{"compound": "ThNAt", "space_group": "P4/nmm", "method": "r²SCAN+D3(BJ)", "lattice constant a [Å]": 4.134, "lattice constant c [Å]": 9.668, "density [g/cm³]": 9.167, "mean distance to the nearest neighbour [Å]": 2.768, "mean spacing of the layers [Å]": 9.668}
{"compound": "Cd3Zn3Se2Te4", "space_group": "P3m1, trigonal", "system": "Ga substitutional on Cd (Ga_{Cd}) (site 1 of 3), 1 in every 12 substituted", "method": "r2SCAN", "lattice constant a [Å]": 4.365, "lattice constant c [Å]": 21.65, "mean distance from the doped site to its 4 nearest neighbours [Å]": 2.648, "change in volume per atom [%]": -0.098}
{"compound": "argyrodite Li6PO5Cl", "observed": "a = 8.223 Å (X-ray diffraction)", "method": "r2SCAN", "lattice constant a [Å]": 8.207}
{"compound": "ordered Cd0.6Zn0.4S0.4Se0.6", "space_group": "Cm, monoclinic", "method": "r2SCAN", "lattice constant a [Å]": 7.126, "lattice constant b [Å]": 4.114, "lattice constant c [Å]": 17.18}